Compound; Space group; System; Method; Remark; Result; experiment
c-boron arsenide; -; +1% biaxial strain in the (001) plane, other dimensions held; DFT (PBE); without LO-TO splitting; top zone-centre optical mode 666 1/cm; unstrained BAs (zinc blende, F-43m): highest zone-centre phonon 698 cm⁻¹ (single crystal, 294 K, Raman spectroscopy)
HfZr2Ta3N6; Pmm2; +0.5% biaxial strain in the (010) plane; PET-MAD-S 1.6 (machine-learned potential); -; average volume per atom 11.4 Å³ per atom; -
ordered HfSnS3.5Te0.5; Cm; -; rev-vdW-DF2; -; average volume per atom 24.7 Å³ per atom; -
La2CoGaO6; R-3; -; PBE+U; -; "a 5.528 Å; lattice parameter c 13.23 Å"; -
MnNiF4; Cmmm; +1.5% biaxial strain in the (100) plane; DFT (PBEsol); -; theoretical E_g 0.55 eV; -
B2 AuZn; -; -3.6% biaxial strain in the (001) plane; SevenNet-0 (machine-learned potential); -; frequency of the lowest Γ-point optical mode (negative values denote imaginary frequencies) 91.73 1/cm; -
ordered Ta0.4Nb0.6C; R-3m; on the lattice of Ta2Nb3N5; r2SCAN meta-GGA; -; electronic density of states near the Fermi level (within about 0.2 eV) 0.323 states/eV per atom; -
half-Heusler ErNiSb; F-43m; -; MACE-MPA-0 (machine-learned potential); -; average volume per atom 21.1 Å³ per atom; volume 20.55 Å³/atom (diffraction)
LaYHf2O7; Imma; +0.5% biaxial strain in the (100) plane; PBE0@PBE; -; theoretical E_g (direct) 6.226 eV; -
ordered PtNiGe0.5Si1.5; Pm; -; MACE-MPA-0 (machine-learned potential); -; average volume per atom 14.2 Å³ per atom; -
α-NaOH; Cmcm; started as P21/m; PBEsol+D3; -; energy difference ΔE with respect to the Cmcm phase 0.00 meV/atom; -
ordered GaTe0.5Se0.5; -; ultrathin sheet; HSE06@PBE; doubtful; E_vac − E_CBM 3.93 eV; -
Fe2B2O5; P-1; -; PBE+U; -; E_f -2.29 eV/atom; -
Pb2ZrSnO6; I4/m; -; SevenNet-0 (machine-learned potential); -; average volume per atom 14.3 Å³ per atom; -
TiSi2O6; C2; -; DFT (PBEsol); -; average volume per atom 14.6 Å³ per atom; -
LaBiAl2O6; I-42m; +0.75% uniaxial strain along [100]; DFT (PBEsol); -; average volume per atom 10.8 Å³ per atom; -
beta-TaNO; P21/c; -; r2SCAN meta-GGA; -; average volume per atom 10.7 Å³ per atom; volume 10.76 Å³/atom (diffraction)
Ga7P5As2; R3m; -1.5% biaxial strain in the (10-10) plane; SevenNet-0 (machine-learned potential); -; average volume per atom 21.2 Å³ per atom; -
Nb3Ru2Al7; Fmmm; -1.5% biaxial strain in the (100) plane; LDA+SOC; -; theoretical E_g 0.00 eV; -
silicon dioxide; C2/c; -; DFT (PBE); -; "a 8.951 Å; unit cell dimension b 5.000 Å; lattice parameter c 8.981 Å; calculated density 2.142 g/cm³; average nearest-neighbour interatomic distance 1.631 Å; cell angle beta (conventional cell) 112.0 deg"; SiO2 (amorphous, fused quartz fiber): density 2.2 g/cm³
tellurium dioxide; Pmc2_1; -; PBE+D3; -; average volume per atom 15.9 Å³ per atom; TeO2 (P41212): volume 14.70 Å³/atom (diffraction)
cubic potassium cadmium fluoride; -; -; PET-OMat-S (machine-learned potential); -; "longitudinal sound velocity v_l (polycrystalline) 4.640 km s⁻¹; polycrystalline shear wave velocity 2.327 km s⁻¹; elastic Debye temperature θ_D 297.4 K"; -
lithium hydroxide; P4/nmm; -1% biaxial strain in the (001) plane; PBE+D3(BJ); -; effective mass of electrons 0.68 mₑ; -
B4N3P; R-3m; +1.5% shear strain between [1-100] and [11-20]; DFT-LDA; doubtful; directional harmonic mean hole mass ⟨1/m_h*⟩⁻¹ 1.020 mₑ; -